EAM (force field) gives Ni3Al (space group Fm-3m) (at 12 GPa) a volume of 11.3 Å³/atom. LDA predicts that RuCu (space group Pm-3m) has a density of states within about 0.2 eV of the Fermi level of 1.141 states/eV per atom, a mean Fermi velocity of 4.057 10⁵ m/s, a shear modulus (Hill average) of 80.53 GPa, a Young's modulus (Hill average) of 219.8 GPa, an elastic constant C12 of 260.0 GPa and an elastic constant C44 of 201.4 GPa. PBE+D3(BJ) predicts that CO<sub>2</sub> (space group Ima2) (-1% isotropic strain within the (010) plane) has a volume of 9.2 Å³/atom. In experiments on unstrained CO2 (Pa-3), the volume is 14.82 Å³/atom (150 K, diffraction). GGA-PBE predicts that AgGaSeTe (space group P3m1) (-0.8% strain applied along the [0001] axis) has a theoretical band gap of 0.00 eV. GGA-PBEsol predicts that Sn<sub>4</sub>S<sub>7</sub>Se (space group P3m1) has a theoretical band gap of 0.49 eV. LDA gives Al<sub>2</sub>PBi (space group R3m) a density of 4.842 g/cm³, a mean distance to the nearest neighbour of 2.455 Å, a lattice constant a of 4.132 Å, a lattice constant c of 20.45 Å and a mean distance from the P site to its 4 nearest neighbours of 2.444 Å. LDA gives KLiTa2O6 (space group R3) (+2.4% biaxial strain in the (0001) plane) a theoretical band gap of 2.62 eV. SevenNet-l3i5 (machine-learned potential) gives Bi<sub>2</sub>PbSnO<sub>6</sub> (space group Pmm2) a formation energy of -1.15 eV/atom. GGA-PBEsol predicts that wurtzite CdTe (Cmc21 symmetry before relaxation) has a shear modulus (Hill average) of 13.80 GPa, a Young's modulus (Hill average) of 37.31 GPa, an elastic constant C11 of 60.97 GPa, an elastic constant C12 of 34.94 GPa and an elastic constant C13 of 28.27 GPa. Experiment gives CdTe (F-43m) a shear modulus of 13.9 GPa (polycrystal) and a Young's modulus of 37.3 GPa. GGA-PBEsol predicts that In<sub>2</sub>GaP<sub>3</sub> (space group I-4m2) (-2% isotropic strain within the (001) plane) has a strain normal to the (001) plane of 2.040 %. GGA-PBE gives NaNbF<sub>3</sub> (space group Pm-3m) (under an applied pressure of 12 GPa) a volume of 13.8 Å³/atom. PET-OMat-S (machine-learned potential) predicts that ZnGeO3 (space group C2/c) (+1.2% uniaxial strain along [001]) has an energy relative to the unstrained cell of 0.394 meV/atom and a uniaxial stress, positive in tension of 0.944 GPa. SevenNet-0 (machine-learned potential) predicts that Ge<sub>3</sub>HfF<sub>10</sub> (space group Pmmm) has a volume of 12.3 Å³/atom. GGA-PBEsol predicts that MoSi<sub>7</sub>C<sub>8</sub> (space group R3m) (-0.5% strain applied along the [0001] axis) has a volume of 10.6 Å³/atom. GGA-PBE predicts that InGaZnO<sub>4</sub> (space group R3m) (under uniaxial strain of +3% in the [0001] direction, other dimensions fixed) has a hole mass (harmonic mean over directions) of 1.042 m_e. GGA-PBE gives Mn<sub>2</sub>SeTe (space group P-6m2) (ε<sub>biax</sub> = +1.6% in the (0001) plane, all other strains zero) (remark: doubtful: the gap is so narrow that the bands may be crossed or inverted) a theoretical smallest direct gap of 0.452 eV. Measurements on Mn2SeTe (alloy, P63mc) find a band gap of 2.7 eV (film, UV-visible optical transmission).